Ta2NiIrPt2Zn2 (#21), +0.8% isotropic strain within the (001) plane | SOGGA | V/N 14.4 Å³ per atom
barium tin oxide BaSnO3 (#63) | PBEsol | V/N 14.6 Å³ per atom [experiment: BaSnO3 (Pm-3m): volume 13.87 Å³/atom (diffraction)]
TiV3C2P2 (#156) | optPBE-vdW | V/N 11.6 Å³ per atom
hafnium tin platinum selenide HfSnPtSe6 (#146), -2.4% isotropic strain within the (0001) plane | r²SCAN+D3(BJ) | V/N 24.2 Å³ per atom
tantalum hafnium molybdenum phosphide Ta2HfMoP4 (#25) | PBEsol | V/N 15.6 Å³ per atom
ordered Ga0.25Al0.75As0.25P0.5Sb0.25 (#8) | HSE06 | V/N 23.1 Å³ per atom
BaMgCu2P2 (P-3m1) | r²SCAN+SOC | V/N 18.7 Å³ per atom
ScAlN2 (P4/mmm) | PBEsol | V/N 9.9 Å³ per atom
CuAg (Fd-3m) | EAM (force field) | V/N 14.9 Å³ per atom
TaSiBi (#129) | optB88-vdW | V/N 20.5 Å³ per atom
Au2AgZn intermetallic (#123), pressurized to 16 GPa | HSE06 | V/N 15.1 Å³ per atom
ordered Sc0.5In0.5N (#59), -2% uniaxial strain parallel to [001] | OFR2 | V/N 11.8 Å³ per atom
titanium nitride Ti4N3 (#65) | PBEsol | V/N 10.5 Å³ per atom
TaSi2C3 (#119) | AM05 | V/N 11.6 Å³ per atom
BaMnSO (#11) | PBEsol | V/N 19.0 Å³ per atom
potassium indium fluoride KIn2F7 (#65) | PET-MAD-S 1.6 (machine-learned potential) | V/N 15.0 Å³ per atom [experiment: KIn2F7 (P21/m): volume 14.44 Å³/atom (diffraction)]
GeSi3 (P-4m2) | PET-MAD-S 1.6 (machine-learned potential) | V/N 20.8 Å³ per atom
yttrium ruthenium silicide YRuSi (#129) | PBEsol | V/N 18.7 Å³ per atom
BaSc2AgZn intermetallic (#107) | r²SCAN+D3(BJ)+SOC | V/N 26.3 Å³ per atom
MgAg2Al2 intermetallic (#12) | LDA | V/N 16.7 Å³ per atom
La2MnFeO6 (R-3) | r2SCAN | V/N 11.7 Å³ per atom
ZnLaNi2As2 (P-3m1) | LDA | V/N 16.0 Å³ per atom
Ti2NiAu (P4mm), -2.4% biaxial strain in the (100) plane | PBEsol | V/N 14.5 Å³ per atom
TiFeCoSi (F-43m), -0.75% biaxial strain in the (001) plane | PBEsol | V/N 11.2 Å³ per atom